{"formula": "AgCsF4", "sg": "I4/mcm", "xc": "r2SCAN meta-GGA", "formation energy per atom [eV/atom]": -1.9}
{"formula": "Al3BiTe6", "sg": "P1", "xc": "r2SCAN+rVV10", "formation energy per atom [eV/atom]": -0.4}
{"formula": "AuCuFe2P2", "sg": "P21/m", "xc": "r2SCAN+rVV10", "formation energy per atom [eV/atom]": 0.0}
{"formula": "AlNb3", "sg": "P42/n", "measured": "AlNb3 (Pm-3n): formation enthalpy = -77 kJ/mol (powder, 298 K, Knudsen effusion vapour pressure)", "xc": "r2SCAN meta-GGA", "formation energy per atom [eV/atom]": -0.1}
{"formula": "Fe3MnBi2BaKO10", "sg": "Imm2", "xc": "r2SCAN meta-GGA", "formation energy per atom [eV/atom]": -1.8}
{"formula": "GeV2S5", "sg": "P-4m2", "xc": "r2SCAN+rVV10", "formation energy per atom [eV/atom]": -0.9}
{"formula": "PtP2", "sg": "R-3m", "xc": "r2SCAN+rVV10", "formation energy per atom [eV/atom]": -0.5}
{"formula": "Sn3Se7", "sg": "C2/m", "xc": "r2SCAN+rVV10", "formation energy per atom [eV/atom]": -0.4}